Simulation summary

[EAM (force field)] hexagonal Al-Cu compound AlCu (P63/mmc) (remark: doubtful: it relaxed to a cell whose proportions differ from the given one's by over 8%): elastic constant C44 = 29.79 GPa, VRH Poisson's ratio = 0.355, polycrystalline longitudinal elastic wave velocity vl = 5.181 km s⁻¹, polycrystalline transverse sound velocity = 2.456 km s⁻¹, elastic Debye temperature θD = 338.1 K
[DFT (PBEsol)] CaF2 (Fm-3m), at 4 GPa: Hill-averaged shear modulus GH = 46.03 GPa, Hill-averaged Young's modulus = 120.4 GPa, elastic constant C11 = 188.2 GPa, elastic constant C12 = 62.98 GPa, elastic constant C44 = 37.40 GPa; vs measured: CaF2 (Fm-3m) at ambient pressure: Young's modulus 109.6 GPa (polycrystal, 298 K, Hill average computed from single-crystal elastic constants), C12 43.98 GPa (single crystal, 298 K), C44 33.83 GPa (single crystal); CaF2 (fluorite, Fm-3m) at ambient pressure: shear modulus 41.8 GPa, C11 165 GPa (single crystal, 298 K)
[r2SCAN meta-GGA] cubic Ta-Au compound Ta3Au (Pm-3n), lattice fixed to that of Zr3Au: density of states within about 0.2 eV of the Fermi energy = 1.401 states/eV per atom
[PBE0] cubic YPtAs (yttrium platinum arsenide) (F-43m), lattice fixed to that of YPtSb (remark: doubtful: the run may have ended in a false, metastable or unconverged electronic or spin state): computed VBM–CBM gap = 0.50 eV
[rSCAN] cubic PbCl2 (lead chloride) (Fm-3m), lattice fixed to that of BaCl2: electron band mass = 0.54 m0
[DFT (PBEsol)] calcite-type ScBO3: bulk modulus = 172 GPa; vs measured: bulk modulus 166 GPa (synchrotron powder XRD in a diamond anvil cell at room temperature)
[DFT (PBEsol)] tetragonal TaGeSi (P4/nmm): phonon resistivity ρph perpendicular to c at T = 300 K = 9.345 micro-ohm cm, phonon-induced electrical resistivity in the c direction at 300 K = 13.35 micro-ohm cm, λep = 0.274, electron mean free path λ (300 K) = 13.39 nm; vs measured: TaGeSi (P6222): resistivity 60 μΩ cm (298 K)
[DFT (PBEsol)] MoGeSi (Fdd2) (remark: without LO-TO splitting): highest-frequency Γ mode without LO–TO splitting = 361 cm^-1